Computed values

Crystal, Space group, System, observed, Method, Remark, Result
T2-Al2MgC2, No. 164, "neutral missing Al atom, cell size N_atoms = 30", -, HSE06, "doubtful: the moment doesn't fit the electron count, so bands are partly filled on this k-mesh", calculated largest energy gap near the Fermi level 2.127 eV; calculated energy gap between occupied and unoccupied states 0.000 eV; total spin magnetic moment of the cell 1.5 μ_B; largest single-site spin moment (m_max) 0.223 μ_B
beta-quartz GeO2, No. 180, -, "GeO2 (phase not stated): formation enthalpy -538 kJ/mol, or -1.86 eV/atom (298 K)", r2SCAN, -, E_form -1.71 eV per atom
LaIn3, Pm-3m, "(111) surface, 13.9 Å film", -, PBE, -, density of states N(E) averaged over approximately E_F ± 0.2 eV 0.575 states/eV per atom
Ru2PtNi, Pmmm, "(110) surface, 4.3 Å film", -, optB88-vdW, -, WF 5.36 eV
Ta2InScO8, No. 8, -, -, r2SCAN, -, "mass density 7.017 g/cm3; mean NN distance 1.959 Å; cell parameter a 15.80 Å; lattice parameter b 3.709 Å; lattice constant c 5.247 Å; ∠(a, c) of the conventional cell 90.48 degrees"
WS2, No. 194, "2D form, thickness 1 layer", "WS2 (R3m): electron affinity 3.62 eV (film, 1 layer, inverse photoemission with UPS)", LDA, -, electron affinity 3.66 eV
ordered W0.5Mo0.5S2, No. 8, "2D form, 2-layer slab", -, PET-OMat-S+D3(BJ) (machine-learned potential), -, energy of cleavage 0.52 J m-2
Ni3Co3Fe2, No. 115, -, -, PBEsol, -, E_form -0.04 eV per atom
CoNa3F6, No. 225, -, -, PBEsol, doubtful, density of states N(E) averaged over approximately E_F ± 0.4 eV 0.438 states/eV per atom; spin polarization near the Fermi level -77.66 %
ScN, -, "film with its surfaces parallel to the (001) planes, about 11 Å thick, with indium in place of the outermost scandium", -, PBE, -, IP 3.96 eV
CsCl-type RuSi, Pm-3m, "neutral B interstitial, 32-atom cell, Ru-rich", -, PBEsol, -, E_f 3.06 eV
ordered In0.25Ga0.5Al0.25As, No. 156, "Ga-site Sn (site 1 of 2), dopant: Sn, 12.5%", -, PBEsol, -, cell parameter a 4.114 Å; lattice constant c 13.47 Å; average bond length at the dopant site (4 nearest neighbors) 2.648 Å; volumetric strain based on volume per atom 1.865 %
hcp Zn, P63/mmc, "(0001) surface, 11.6 Å film", "work function 4.26 eV ((0001) face, photoelectric)", PBEsol, -, WF 4.27 eV
AlAgS2, No. 156, "(11-20) surface plane, 8.7 Å thick", "bulk AlAgS2 (I-42d): band gap 3.13 eV (single crystal, room-temperature gap)", r2SCAN, -, calculated lowest direct band-gap energy E_dir 1.884 eV
ordered Ga0.5Al0.5P0.75As0.25, No. 38, "neutral missing As atom, supercell size: 32 atoms, reference: pure elements", -, LDA, doubtful: it includes the strain energy of another functional's geometry, E_f 3.63 eV
ordered In0.5Ga0.5P0.5As0.5, No. 8, "neutral P-on-As antisite (next to 1 Ga and 3 In), cell size N_atoms = 36", -, PBE, -, mean outward relaxation of the nearest neighbours around the defect -0.065 Å; largest displacement magnitude among host-lattice atoms 0.070 Å